ordered Rb$_{0.5}$K$_{0.5}$CaAs (P4mm, tetragonal); rSCAN; atomic volume 34 Å^3/atom
ordered BeZnSe$_{1.5}$Te$_{0.5}$ (R3m, rhombohedral); rSCAN; atomic volume 21 Å^3/atom
Ba$_{2}$LiMgAu$_{4}$Zn$_{4}$ (C2/m, monoclinic); PET-OMat-S (machine-learned potential); atomic volume 23 Å^3/atom
Ba2Cu (Amm2); DFT (PBEsol); atomic volume 40 Å^3/atom
Cs2KMoBr4F2 (I4/mmm); HSEsol; atomic volume 30 Å^3/atom
molybdenum dinitride (MoN$_{2}$) (P6$_{3}$/mmc, hexagonal), +2.4% uniaxial deformation along [1$\bar{1}$00]; PET-OMat-S (machine-learned potential); atomic volume 10 Å^3/atom
Ba$_{2}$NF (R$\bar{3}$m, rhombohedral); optB88-vdW; atomic volume 23 Å^3/atom
Ba$_{2}$H$_{2}$Br$_{3}$Cl (Pm, monoclinic); DFT (PBEsol); atomic volume 27 Å^3/atom
ordered MgS$_{0.25}$Se$_{0.25}$Te$_{0.5}$ (R3m, rhombohedral); DFT (r2SCAN); atomic volume 29 Å^3/atom
Ga$_{5}$AlN$_{6}$ (Cmmm, orthorhombic), (001) plane strained biaxially by +1%; MS-B86bl; atomic volume 9 Å^3/atom
Sc$_{3}$ZnC (Pm$\bar{3}$m, cubic); HSEsol; atomic volume 18 Å^3/atom
Co2NbSi3 (P-4m2); PET-OMat-S (machine-learned potential); atomic volume 14 Å^3/atom
La3As2S (P-3m1); MACE-MPA-0 (machine-learned potential); atomic volume 28 Å^3/atom
NiCuAl$_{2}$ (R3m, rhombohedral); DFT (r2SCAN); atomic volume 13 Å^3/atom
gamma-P3N5 (Imm2), at 4 GPa; PET-OMat-S (machine-learned potential); atomic volume 9 Å^3/atom [experiment: P3N5 (Imm2) at ambient pressure: volume = 9.25 Å³/atom (diffraction)]
LaTaN$_{2}$O (Pmc2$_{1}$, orthorhombic); MACE-MPA-0 (machine-learned potential); atomic volume 14 Å^3/atom
TiVGe (I4/mmm, tetragonal); MACE-MPA-0 (machine-learned potential); atomic volume 15 Å^3/atom
ordered MgSe$_{0.625}$S$_{0.375}$ (I4/mmm, tetragonal); DFT (LDA); atomic volume 19 Å^3/atom
Cd$_{4}$Zn$_{3}$S$_{5}$Te$_{2}$ (R3m, rhombohedral); DFT (PBEsol); atomic volume 25 Å^3/atom
ordered Hg$_{0.25}$Mg$_{0.75}$Te (Amm2, orthorhombic), +2% uniaxial deformation along [001]; DFT (PBEsol); atomic volume 34 Å^3/atom
orthorhombic palladium monosilicide, (100) plane strained biaxially by -2.4%; hybrid DFT (HSE06); atomic volume 14 Å^3/atom [experiment: unstrained PdSi (Pnma): volume = 14.51 Å³/atom (diffraction)]
Pt4S3Se3Te2 (P3m1); r2SCAN+rVV10; atomic volume 22 Å^3/atom
Sc$_{2}$CH$_{2}$ (P$\bar{3}$m1, trigonal), (0001) plane strained biaxially by -0.5%; rMS-RPBEl; atomic volume 11 Å^3/atom
monoclinic gallium sesquioxide, (010) plane strained biaxially by +1.5%; DFT (r2SCAN); atomic volume 11 Å^3/atom [experiment: unstrained Ga2O3 (C2/m): volume = 10.44 Å³/atom (273 K, diffraction)]
Mg$_{2}$CdZn$_{3}$Se$_{6}$ (P3m1, trigonal); DFT (r2SCAN); atomic volume 20 Å^3/atom
La$_{2}$Ni$_{2}$Al (Immm, orthorhombic); hybrid DFT (HSE06); atomic volume 21 Å^3/atom
Ga$_{3}$P$_{2}$As (I$\bar{4}$m2, tetragonal), (001) plane strained biaxially by -3%; DFT (PBEsol); atomic volume 20 Å^3/atom
Ta$_{5}$NbN$_{6}$ (I4/mmm, tetragonal); PET-OMAD-S (machine-learned potential); atomic volume 12 Å^3/atom
RbCdP (P$\bar{6}$m2, hexagonal); PET-OMat-S (machine-learned potential); atomic volume 31 Å^3/atom
delafossite ScCuO$_{2}$ (R$\bar{3}$m, rhombohedral), (11$\bar{2}$0) plane strained biaxially by +0.5%; hybrid DFT (HSE06); atomic volume 13 Å^3/atom [experiment: unstrained ScCuO2 (R-3m): volume = 12.75 Å³/atom (diffraction)]
CrAgTe$_{4}$ (P2/m, monoclinic); optPBE-vdW (remark: not the ground state); atomic volume 29 Å^3/atom
Co$_{2}$PdAl$_{3}$ (P4/mmm, tetragonal); MACE-MPA-0 (machine-learned potential); atomic volume 12 Å^3/atom